Crystal  Space group  Case  Method  Remark  CBM effective mass [m_0]  experiment
GeO₈Si₃  No. 10  -1% biaxial strain in the (001) plane  PBE  -  0.45  -
BaS₂ (barium disulfide)  No. 15  +2.25% shear strain between [100] and [010]  PBE  doubtful  0.44  -
AlBN₂  No. 156  at 4 GPa  AM05  -  0.49  -
bismuthinite (Bi2S3)  Pnma  -  SCAN  -  0.34  electron mass 0.76 m_e (polycrystal, 3.4e+19 carriers per cm³, 295 K)
AlGa₂In₂N₅  No. 20  -1% uniaxial strain along [010]  AM05  -  0.11  -
Al2PSb  P3m1  -0.5% uniaxial strain along [11-20]  PBEsol  doubtful: the gap is so narrow that the bands may be inverted  0.16  -
BaHf₂O₆Sr  No. 123  -1% uniaxial strain along [001]  PBE  -  0.46  -
S₄Se₂Sn₃  No. 8  -  r2SCAN+D3(BJ)  doubtful  0.39  -
Al₃LuO₆  No. 146  +1.6% uniaxial strain along [1-100]  PBE  -  0.37  -
ZnO (zinc oxide)  No. 216  -1.5% biaxial strain in the (111) plane  PBEsol  -  0.12  unstrained ZnO (wurtzite, P63mc): electron mass 0.27 m_e
HfWO5  I4mm  at 9 GPa  PBEsol  -  0.42  -
14H-silicon carbide  -  -  PBE  -  0.47  SiC (6H, P63mc): electron mass 0.69 m_e
AuNaO  No. 67  -  PBEsol  -  0.88  -
O₈SiSn₃  No. 65  at 20 GPa  AM05  -  0.26  -
K₃MoF₆ (potassium hexafluoromolybdate(III))  No. 225  -  PBE  -  0.58  -
AlGa₃In₂N₆  No. 157  -3% uniaxial strain along [1-100]  PBEsol  -  0.14  -